DFT results

rVV10 predicts that C$_{6}$H$_{2}$Br$_{4}$ [P2$_{1}$/c, monoclinic] has an electron band mass of 1.52 m_e.

HSE06+D3 gives C$_{14}$H$_{18}$Au$_{2}$Cl$_{4}$N$_{2}$ [C2/m, monoclinic] a mean atomic volume of 11 A^3/atom. As measured, C14H18Au2Cl4N2 (C2/m) has a volume of 11.88 Å³/atom (298 K, diffraction).